DFT results

| Crystal | Symmetry | Case | Theory | Remark | Result | experimental value |
|---|---|---|---|---|---|---|
| Sc3RhC4 | Immm | (112) surface | DFT-r2SCAN | - | WF 3.5 eV | - |
| Ce₂CoSe₄ | Pc, No. 7 | - | DFT-r2SCAN | - | largest atomic magnetic moment 2.29 μ_B; magnetization 0.00 T; E(lowest non-FM order) − E(FM) -13 meV per magnetic atom | - |
| fct iron platinum(101) slab | - | - | DFT-r2SCAN | - | E_surf 1.9 J/m² | - |
| BiMoSbSe₅ | P1, No. 1 | - | r²SCAN+rVV10 | - | ρ_calc 6.25 g/cc; energy above the lowest-energy combination of other phases 44 meV per atom; cohesive energy (E_coh) 3.57 eV/atom | - |
| SrYSnSb₃ | P2₁/m, No. 11 | - | DFT-r2SCAN | - | ρ_calc 5.37 g/cc; energy above the lowest-energy combination of other phases 68 meV per atom; cohesive energy (E_coh) 3.61 eV/atom; total DOS at the Fermi energy 0.20 per eV per atom | - |
| U₂TiC₂ | C2/m, No. 12 | - | DFT-r2SCAN | - | largest atomic magnetic moment 0.94 μ_B; magnetization 0.10 T; magnitude of the spin polarisation of the Fermi-level density of states 8 %; E(lowest non-FM order) − E(FM) -4 meV per magnetic atom | - |
| FeSi₃ | C2/c, No. 15 | - | DFT-r2SCAN | the magnetic order is undecided | largest atomic magnetic moment 0.18 μ_B; magnetization 0.03 T; magnitude of the spin polarisation of the Fermi-level density of states 65 %; E(lowest non-FM order) − E(FM) 0.0 meV per magnetic atom | - |
| Ag5PO4 | I-42m | - | r²SCAN+rVV10 | - | net spin moment 0.0 μB per atom | - |
| NaSc₃Ti₅V₆N₁₅ | C2, No. 5 | double counting: fixed, bands: r2scan, kelvin: 600 | r²SCAN+DMFT at 600 K with a fixed double counting | - | percentage of magnetic-ion-derived states at the poorer edge of the DMFT gap E_g, reported as 0 if E_g is zero or set by a wide band 0.00 % | - |
| Sr₃NiPt₅ | P-3m1, No. 164 | - | DFT-r2SCAN | - | ρ_calc 12.41 g/cc; energy above the lowest-energy combination of other phases 27 meV per atom; cohesive energy (E_coh) 5.07 eV/atom; total DOS at the Fermi energy 0.71 per eV per atom | - |
| Be₉BO₉N | Cm, No. 8 | - | DFT-HSE06 | - | calculated VBM–CBM gap 8.9 eV | - |
| CrAl₃C₃ | R3m, No. 160 | double counting: fixed, bands: r2scan, kelvin: 600 | r²SCAN+DMFT at 600 K with a fixed double counting | - | percentage of magnetic-ion-derived states at the poorer edge of the DMFT gap E_g, reported as 0 if E_g is zero or set by a wide band 0.00 % | - |
| Tl₄O(CO₃) | P2₁/m, No. 11 | - | DFT-r2SCAN | - | formation energy from the elements -1.0 eV/atom | - |
| Ge₃Si₄P₂S₃ | C222, No. 21 | - | r²SCAN+rVV10 | - | calculated smallest valence-to-conduction band separation at the same k-point 0.71 eV | - |
| 2H delafossite copper indium oxide | - | - | r²SCAN+U+rVV10 | - | V/N 14 Å³ per atom | CuInO2 (R-3m): volume 13.60 Å³/atom (diffraction) |
| Mn₄Ir₃Al₄(112) slab | P4/mmm, No. 123 | - | DFT-r2SCAN | - | E_surf 2.0 J/m² | - |
| ferberite (iron(II) tungstate) | P2/c, No. 13 | - | r²SCAN+U | - | largest atomic magnetic moment 3.45 μ_B; magnetization 0.00 T; E(lowest non-FM order) − E(FM) -5 meV per magnetic atom | ordered moment 4.75 μB (for Fe, at 30 K, by neutron diffraction, on a powder) |
| ThTaN₃ | Pnma, No. 62 | - | B3LYP | - | calculated VBM–CBM gap 1.9 eV | - |
| VCrAl(10-12) slab | P3m1, No. 156 | - | DFT-r2SCAN | - | E_surf 2.3 J/m² | - |
| BaCl₂ (barium chloride) | I4₁/amd, No. 141 | (112) surface plane | r²SCAN+rVV10 | perhaps lowered by a distortion | E_surf 0.3 J/m² | - |
| LiMn₂N₃ | Cmc2₁, No. 36 | double counting: following, bands: pbesol, kelvin: 600 | PBEsol+DMFT at 600 K | - | percentage of magnetic-ion-derived states at the poorer edge of the DMFT gap E_g, reported as 0 if E_g is zero or set by a wide band 0.00 %; DMFT lasting moment m averaged over the Mn sites 1.90 μ_B | - |
| ZnFeOCl3 | P21/c | - | r²SCAN+U+rVV10 | - | V/N 22 Å³ per atom | - |
| Ti₇Ge | C2/m, No. 12 | - | DFT-r2SCAN | - | ρ_calc 5.02 g/cc; energy above the lowest-energy combination of other phases 84 meV per atom; cohesive energy (E_coh) 4.75 eV/atom; total DOS at the Fermi energy 0.91 per eV per atom | - |
| BiMnF₆ | P2₁, No. 4 | - | r²SCAN+U+rVV10 | - | formation energy from the elements -2.7 eV/atom | - |
| TiCrB₃ | Cmcm, No. 63 | non-spin-polarized | DFT-r2SCAN | - | modulus of rigidity 245 GPa; Young modulus 571 GPa | - |
| Li₇CdMn₆S₇Br₇ | P2/m, No. 10 | - | r²SCAN+U+rVV10 | - | ρ_calc 3.96 g/cc; energy above the lowest-energy combination of other phases 100 meV per atom | - |
| RbN | I4₁/amd, No. 141 | - | DFT-r2SCAN | - | net spin moment 0.0 μB per atom | - |
| Cu₄MgO₅ | C2/c, No. 15 | - | r²SCANh | - | formation energy from the elements -1.2 eV/atom | - |
| LaCuO₃ | Pm-3m, No. 221 | - | r²SCAN+U | - | ρ_calc 7.32 g/cc; energy above the lowest-energy combination of other phases 37 meV per atom | - |
| TiSnO4 | Cmmm | - | r²SCAN+rVV10 | - | net spin moment 0.0 μB per atom | - |
| NiPd₃Cu₂ | P-3m1, No. 164 | - | DFT-PBEsol | - | net spin moment 0.2 μB per atom | - |
| CuV₂S₄ | F-43m, No. 216 | - | DFT-r2SCAN | - | modulus of rigidity 42 GPa; Young modulus 111 GPa | - |